Computed values

- PdPtAgZn (I4/mmm): DFT-r2SCAN lowest optical-branch frequency at the BZ center (negative for an imaginary mode) 85.71 cm-1
- NaCd₂GaO₄ (No. 121): DFT-PBEsol bulk modulus 82 GPa
- Mg₂Rh₄AlSi (No. 123): DFT-r2SCAN D(E) averaged from about 0.2 eV below to about 0.2 eV above EF 0.171 states/eV per atom
- HfNbCu₂Si₄ (No. 99): PET-OMAD-S (machine-learned potential) stiffness matrix element C44 111.7 GPa, νH 0.252, polycrystalline longitudinal elastic wave velocity vl 5.917 km/s, polycrystalline transverse sound velocity 3.408 km/s, Debye temperature from elastic constants 464.2 K
- Sc3MgAg2 (P4/mmm): DFT-PBEsol bulk modulus 69 GPa
- YScIn₂N₄ (No. 123), +2.4% biaxial strain in the (001) plane: DFT-r2SCAN (remark: without LO-TO splitting) highest Γ-point phonon frequency 530 cm-1
- cadmium germanium phosphide chalcopyrite: DFT-r2SCAN mean atomic volume 22.5 Å³ per atom; vs lab value: volume 22.15 Å³/atom (diffraction)
- Rb5AuO2Te (P4/mmm): PBEsol+D3 enthalpy of formation -1.02 eV/atom
- fcc silver, +1.6% uniaxial strain along [111], other dimensions held: CHGNet 0.3.0 (machine-learned potential) ΔE vs. the undeformed cell 1.548 meV atom⁻¹, axial stress under uniaxial loading (tensile positive) 1.714 GPa
- Cs₂Ac₂SeS₃ (No. 6), +0.8% uniaxial strain along [100]: DFT-r2SCAN εs 11.4
- Pt2PdSn (P4/mmm): DFT-PBEsol bulk modulus 214 GPa
- Ag₃CuAl₂ (No. 156): r²SCAN+SOC D(E) averaged from about 0.2 eV below to about 0.2 eV above EF 0.249 states/eV per atom